{"compound": "Al₂Zr₆CO", "space_group": "C2/m", "system": "+2.4% biaxial strain parallel to (001)", "method": "DFT-PBEsol", "cell parameter a [Å]": 11.67, "b-axis lattice constant [Å]": 3.451, "lattice constant c [Å]": 8.843, "theoretical density [g/cc]": 5.869, "mean nearest-neighbour distance [Å]": 2.410, "minimum distance from C to its nearest neighbors [Å]": 2.263}
{"compound": "In3Ga2As5", "space_group": "Cm", "system": "-1% biaxial strain in the (100) plane", "method": "DFT-PBE", "cell parameter a [Å]": 14.11, "b-axis lattice constant [Å]": 4.205, "lattice constant c [Å]": 10.30, "theoretical density [g/cc]": 5.326, "mean nearest-neighbour distance [Å]": 2.535, "minimum distance from As to its nearest neighbors [Å]": 2.476}
{"compound": "WSSe", "space_group": "P-6m2", "system": "-1% biaxial strain parallel to (0001)", "method": "PBE+D3(BJ)", "cell parameter a [Å]": 3.180, "lattice constant c [Å]": 12.50, "theoretical density [g/cc]": 8.946, "mean nearest-neighbour distance [Å]": 2.466, "minimum distance from Se to its nearest neighbors [Å]": 2.518, "largest Se–ligand distance in the first coordination shell [Å]": 2.518}
{"compound": "TiNbSr₂O₆", "space_group": "P4/mmm", "system": "under 8 GPa", "method": "DFT-PBEsol", "cell parameter a [Å]": 3.908, "lattice constant c [Å]": 7.812, "theoretical density [g/cc]": 5.734, "mean nearest-neighbour distance [Å]": 2.092, "minimum distance from O to its nearest neighbors [Å]": 1.933, "largest O–ligand distance in the first coordination shell [Å]": 1.973}
{"compound": "ZnScInO₄", "space_group": "R3m", "method": "DFT (LDA)", "cell parameter a [Å]": 3.371, "lattice constant c [Å]": 26.10, "theoretical density [g/cc]": 5.608, "mean nearest-neighbour distance [Å]": 2.009, "minimum distance from Zn to its nearest neighbors [Å]": 1.947, "largest Zn–ligand distance in the first coordination shell [Å]": 2.013}
{"compound": "ZrSrN₂", "space_group": "R-3m", "method": "DFT-PBE", "cell parameter a [Å]": 3.387, "lattice constant c [Å]": 17.80, "theoretical density [g/cc]": 5.826, "mean nearest-neighbour distance [Å]": 2.377, "observed": "a = 3.373, c = 17.676 Å (powder X-ray diffraction)"}
{"compound": "NbSnLaKO₆", "space_group": "F-43m", "system": "under 2.5 GPa", "method": "DFT-PBEsol", "cell parameter a [Å]": 8.037, "theoretical density [g/cc]": 6.214, "mean nearest-neighbour distance [Å]": 2.166}
{"compound": "Mo₂NbTaSe₈", "system": "2D sheet, uniaxial strain of +1.5% in the sheet plane, transverse to the shortest primitive vector", "method": "DFT-PBE", "cell parameter a [Å]": 6.787, "b-axis lattice constant [Å]": 11.99, "mean nearest-neighbour distance [Å]": 2.570, "thickness excluding van der Waals radii [Å]": 3.348, "minimum distance from Se to its nearest neighbors [Å]": 2.560, "largest Se–ligand distance in the first coordination shell [Å]": 2.619}
{"compound": "ZrHfSr₂O₆", "space_group": "Pmm2", "system": "under 6 GPa", "method": "DFT-PBEsol", "cell parameter a [Å]": 4.061, "b-axis lattice constant [Å]": 8.130, "lattice constant c [Å]": 4.087, "theoretical density [g/cc]": 6.656, "mean nearest-neighbour distance [Å]": 2.153, "minimum distance from O to its nearest neighbors [Å]": 1.997}
{"compound": "spinel zinc manganese oxide", "system": "[001] axis strained uniaxially by -1.2%", "method": "DFT-PBEsol", "remark": "not the ground state", "cell parameter a [Å]": 5.713, "lattice constant c [Å]": 9.180, "theoretical density [g/cc]": 5.303, "mean nearest-neighbour distance [Å]": 1.929, "minimum distance from O to its nearest neighbors [Å]": 1.922, "largest O–ligand distance in the first coordination shell [Å]": 1.968, "observed": "unstrained ZnMn2O4 (hetaerolite, I41/amd): density 5.23 g/cm³ (calculated from X-ray cell); unstrained ZnMn2O4 (tetragonally distorted spinel, I41/amd): a = 8.087 Å"}
{"compound": "MnFe2Pd4Ni5", "space_group": "Pmm2", "system": "+2% biaxial strain in the (001) plane", "method": "DFT-PBEsol", "cell parameter a [Å]": 3.706, "b-axis lattice constant [Å]": 3.744, "lattice constant c [Å]": 10.80, "theoretical density [g/cc]": 9.818, "mean nearest-neighbour distance [Å]": 2.559, "minimum distance from Ni to its nearest neighbors [Å]": 2.519}
{"compound": "Ni₃PtGe₄", "space_group": "Pm", "system": "+2.25% biaxial strain parallel to (100)", "method": "DFT-PBEsol", "cell parameter a [Å]": 5.271, "b-axis lattice constant [Å]": 3.588, "lattice constant c [Å]": 5.999, "theoretical density [g/cc]": 9.684, "mean nearest-neighbour distance [Å]": 2.372, "minimum distance from Ni to its nearest neighbors [Å]": 2.310}
{"compound": "4H-carborundum", "system": "P63mc (form 1) before relaxation", "method": "DFT-PBEsol", "cell parameter a [Å]": 3.080, "lattice constant c [Å]": 10.08, "theoretical density [g/cc]": 3.216, "mean nearest-neighbour distance [Å]": 1.886, "minimum distance from Si to any other atom [Å]": 1.884, "observed": "a = 3.08 Å (4H, may contain about 1 at% Al, X-ray diffraction), density 3.16 g/cm³ (4H)"}
{"compound": "Ti₂CaO₄", "space_group": "Cmcm", "system": "[010] axis strained uniaxially by -1.6%", "method": "DFT-PBE", "cell parameter a [Å]": 3.091, "b-axis lattice constant [Å]": 9.654, "lattice constant c [Å]": 10.18, "theoretical density [g/cc]": 4.371, "mean nearest-neighbour distance [Å]": 2.058, "minimum distance from Ti to its nearest neighbors [Å]": 1.980, "observed": "Ti2CaO4 (Cmcm): a = 3.136, b = 9.727, c = 9.976 Å (diffraction, on the paper's own axes)"}
{"compound": "zinc germanium dinitride", "space_group": "R3m", "method": "DFT-PBEsol", "cell parameter a [Å]": 3.186, "lattice constant c [Å]": 15.76, "theoretical density [g/cc]": 5.968, "mean nearest-neighbour distance [Å]": 1.880, "minimum distance from Zn to its nearest neighbors [Å]": 1.955, "largest Zn–ligand distance in the first coordination shell [Å]": 2.078}
{"compound": "Zn₂SnMgO₄", "space_group": "P-42m", "method": "DFT-PBE", "cell parameter a [Å]": 4.858, "lattice constant c [Å]": 4.751, "theoretical density [g/cc]": 5.003, "mean nearest-neighbour distance [Å]": 2.058, "minimum distance from Mg to its nearest neighbors [Å]": 2.024, "largest Mg–ligand distance in the first coordination shell [Å]": 2.024}